Benchmark for C6H8N10S2Zn (P-1)

### Volume
| source | value | notes |
|---|---|---|
| r²SCAN+rVV10 | 11.43 Å³/atom | calculated |
| experiment | 12.25 Å³/atom | 295 K, diffraction |